filled skutterudite LaRu4P12: theory against experiment

Bulk modulus
- calculated, DFT-PBEsol: 179 GPa
- calculated, MS2: 176 GPa
- calculated, PBE0: 186 GPa
- calculated, DFT (LDA): 186 GPa
- calculated, DFT-PBE: 163 GPa
- calculated, PET-MAD, Reuss's bound at 300 K, on a structure that the potential relaxed and DFT didn't: 126 GPa
- calculated, LAK: 156 GPa
- calculated, vdW-DF2: 122 GPa
- calculated, optB88-vdW: 157 GPa
- calculated, DFT-r2SCAN: 173 GPa
- calculated, DFT-HSE06: 185 GPa
- calculated, PBE+D3: 177 GPa
- calculated, PET-OMat, Reuss's bound at 300 K, on a structure that the potential relaxed and DFT didn't: 150 GPa
- calculated, r2SCAN0: 191 GPa
- expt.: 170 GPa (synchrotron powder XRD in diamond anvil cell to 10 GPa)
- expt.: 172 GPa (filled skutterudite)